First-principles data

Compound, Space group, Method, Result, expt.
ullmannite-type PdSbS, "P213, no. 198", r²SCAN, dν/dP of the highest-wavenumber mode 2.3 cm-1/GPa; mode gamma of the highest-energy phonon 0.75; minimum mode Grüneisen parameter for frequencies at or above 50 cm-1 0.1; K0 95 GPa, -
NiPtF6, "R-3, no. 148", r²SCAN+U, dν/dP of the highest-wavenumber mode 2.9 cm-1/GPa; mode gamma of the highest-energy phonon 0.22; minimum mode Grüneisen parameter for frequencies at or above 50 cm-1 0.2; K0 47 GPa, -
BiGeTe3, "P-31m, no. 162", r²SCAN+rVV10, dν/dP of the highest-wavenumber mode 2.4 cm-1/GPa; mode gamma of the highest-energy phonon 0.17; minimum mode Grüneisen parameter for frequencies at or above 50 cm-1 -0.3; K0 21 GPa, -
CaZn2, "P63/mmc, no. 194", r²SCAN, dν/dP of the highest-wavenumber mode 5.1 cm-1/GPa; mode gamma of the highest-energy phonon 1.31; minimum mode Grüneisen parameter for frequencies at or above 50 cm-1 1.27; K0 54 GPa, -
TiAl2, Cmmm, r²SCAN, dν/dP of the highest-wavenumber mode 4.9 cm-1/GPa; mode gamma of the highest-energy phonon 1.59; minimum mode Grüneisen parameter for frequencies at or above 50 cm-1 1.34; K0 118 GPa, -
Mn2SnS4, "Cmmm, no. 65", r²SCAN, dν/dP of the highest-wavenumber mode 2.5 cm-1/GPa; mode gamma of the highest-energy phonon 0.48; minimum mode Grüneisen parameter for frequencies at or above 50 cm-1 0.22; K0 58 GPa, -
Cu2ZnO4, "I41/amd, no. 141", r²SCAN, dν/dP of the highest-wavenumber mode 2.8 cm-1/GPa; mode gamma of the highest-energy phonon 0.33; minimum mode Grüneisen parameter for frequencies at or above 50 cm-1 -0.4; K0 81 GPa, -
FeVO4-II, -, r²SCAN+U, dν/dP of the highest-wavenumber mode 1.7 cm-1/GPa; mode gamma of the highest-energy phonon 0.18; minimum mode Grüneisen parameter for frequencies at or above 50 cm-1 -0.09; K0 95 GPa, FeVO4 (P2/c): bulk modulus 174 GPa (high-pressure powder XRD)
BaBiSbO6, "P-31c, no. 163", r²SCAN, dν/dP of the highest-wavenumber mode 5.5 cm-1/GPa; mode gamma of the highest-energy phonon 0.67; minimum mode Grüneisen parameter for frequencies at or above 50 cm-1 -0.8; K0 78 GPa, -
HfV2O7, Pa-3, r²SCAN, dν/dP of the highest-wavenumber mode 9.2 cm-1/GPa; mode gamma of the highest-energy phonon 0.69; K0 79 GPa, -
Ag6VF12, "R-3, no. 148", r²SCAN, dν/dP of the highest-wavenumber mode -3.0 cm-1/GPa; mode gamma of the highest-energy phonon -0.24; minimum mode Grüneisen parameter for frequencies at or above 50 cm-1 -3.33; K0 47 GPa, -
Pt2Mo-type VNi2, -, r²SCAN, dν/dP of the highest-wavenumber mode 2.4 cm-1/GPa; mode gamma of the highest-energy phonon 1.99; minimum mode Grüneisen parameter for frequencies at or above 50 cm-1 1.47; K0 234 GPa, -
Ba2LaSbO6, "C2/m, no. 12", r²SCAN, dν/dP of the highest-wavenumber mode 7.2 cm-1/GPa; mode gamma of the highest-energy phonon 1.28; minimum mode Grüneisen parameter for frequencies at or above 50 cm-1 0.38; K0 128 GPa, -
PtCu3, Pm-3m, r²SCAN, dν/dP of the highest-wavenumber mode 3.1 cm-1/GPa; mode gamma of the highest-energy phonon 2.50; minimum mode Grüneisen parameter for frequencies at or above 50 cm-1 1.9; K0 190 GPa, -
GdBiO4, "C2/c, no. 15", r²SCAN, dν/dP of the highest-wavenumber mode 4.8 cm-1/GPa; mode gamma of the highest-energy phonon 1.02; minimum mode Grüneisen parameter for frequencies at or above 50 cm-1 -0.7; K0 135 GPa, -
Mn3Co4Al, "I4/mmm, no. 139", r²SCAN, dν/dP of the highest-wavenumber mode 3.2 cm-1/GPa; mode gamma of the highest-energy phonon 1.80; minimum mode Grüneisen parameter for frequencies at or above 50 cm-1 1.35; K0 201 GPa, -
Ni2Zn3Ge, "Fd-3m, no. 227", r²SCAN, dν/dP of the highest-wavenumber mode 4.2 cm-1/GPa; mode gamma of the highest-energy phonon 1.93; minimum mode Grüneisen parameter for frequencies at or above 50 cm-1 1.0; K0 140 GPa, -
SrPd2P2, "I4/mmm, no. 139", r²SCAN, dν/dP of the highest-wavenumber mode 10.8 cm-1/GPa; mode gamma of the highest-energy phonon 3.18; minimum mode Grüneisen parameter for frequencies at or above 50 cm-1 1.62; K0 111 GPa, -
GeAsSe, "Pnna, no. 52", r²SCAN+rVV10, dν/dP of the highest-wavenumber mode 2.9 cm-1/GPa; mode gamma of the highest-energy phonon 0.20; minimum mode Grüneisen parameter for frequencies at or above 50 cm-1 -0.2; K0 23 GPa, -
Ba3Sr4O7, "Immm, no. 71", r²SCAN, dν/dP of the highest-wavenumber mode 5.7 cm-1/GPa; mode gamma of the highest-energy phonon 1.07; minimum mode Grüneisen parameter for frequencies at or above 50 cm-1 -0.1; K0 83 GPa, -
Cu2MgGeTe4, "I-42m, no. 121", r²SCAN+rVV10, dν/dP of the highest-wavenumber mode 7.3 cm-1/GPa; mode gamma of the highest-energy phonon 1.45; minimum mode Grüneisen parameter for frequencies at or above 50 cm-1 -0.4; K0 53 GPa, -
Ba2Sn3O8, "C2/m, no. 12", r²SCAN, dν/dP of the highest-wavenumber mode 6.0 cm-1/GPa; mode gamma of the highest-energy phonon 1.01; minimum mode Grüneisen parameter for frequencies at or above 50 cm-1 -0.4; K0 104 GPa, -
YbFe4Al8, "I4/mmm, no. 139", r²SCAN, dν/dP of the highest-wavenumber mode 5.8 cm-1/GPa; mode gamma of the highest-energy phonon 1.63; minimum mode Grüneisen parameter for frequencies at or above 50 cm-1 0.85; K0 110 GPa, -
Sr3Y(BO3)3, "R-3, no. 148", r²SCAN, dν/dP of the highest-wavenumber mode 7.0 cm-1/GPa; mode gamma of the highest-energy phonon 0.32; K0 61 GPa, -
anti-bixbyite Zn3N2, -, r²SCAN, dν/dP of the highest-wavenumber mode 5.5 cm-1/GPa; mode gamma of the highest-energy phonon 1.49; minimum mode Grüneisen parameter for frequencies at or above 50 cm-1 0.3; K0 152 GPa, -
ordered CuGaSe1.5S0.5, "C2, no. 5", r²SCAN, dν/dP of the highest-wavenumber mode 7.3 cm-1/GPa; mode gamma of the highest-energy phonon 1.63; minimum mode Grüneisen parameter for frequencies at or above 50 cm-1 -0.9; K0 73 GPa, -
MnTa4S8, "P63/mmc, no. 194", r²SCAN, dν/dP of the highest-wavenumber mode 2.4 cm-1/GPa; mode gamma of the highest-energy phonon 0.38; minimum mode Grüneisen parameter for frequencies at or above 50 cm-1 0.38; K0 63 GPa, -
Cu3Ta7O19, "P63/m, no. 176", r²SCAN, dν/dP of the highest-wavenumber mode 4.8 cm-1/GPa; mode gamma of the highest-energy phonon 1.04; minimum mode Grüneisen parameter for frequencies at or above 50 cm-1 -1.87; K0 215 GPa, -
ordered Hf0.5Zr0.5O2, "Cmmm, no. 65", r²SCAN, dν/dP of the highest-wavenumber mode 5.4 cm-1/GPa; mode gamma of the highest-energy phonon 1.47; minimum mode Grüneisen parameter for frequencies at or above 50 cm-1 -8.2; K0 216 GPa, -
Ti3InN, "Cmcm, no. 63", r²SCAN, dν/dP of the highest-wavenumber mode 4.9 cm-1/GPa; mode gamma of the highest-energy phonon 1.09; minimum mode Grüneisen parameter for frequencies at or above 50 cm-1 0.8; K0 138 GPa, -
PrCo2Ge2, I4/mmm, r²SCAN, dν/dP of the highest-wavenumber mode 3.9 cm-1/GPa; mode gamma of the highest-energy phonon 1.57; minimum mode Grüneisen parameter for frequencies at or above 50 cm-1 1.3; K0 110 GPa, -
chalcopyrite ZnSiSb2, -, r²SCAN+rVV10, dν/dP of the highest-wavenumber mode 6.6 cm-1/GPa; mode gamma of the highest-energy phonon 1.14; minimum mode Grüneisen parameter for frequencies at or above 50 cm-1 -1.6; K0 60 GPa, -